| crystal | space group | experimental value | method | theoretical E_g (direct) [eV] |
|---|---|---|---|---|
| In4AlP5 | I-4 | Al0.2In0.8P (P63mc): band gap 1.8 eV (nanostructure, 300 K, broad cathodoluminescence peak assigned to the shell) | DD-r2SCANH | 2.066 |
| gold aluminum selenide AuAlSe₂ | P4₂/m | - | evGW@r2SCAN | 5.020 |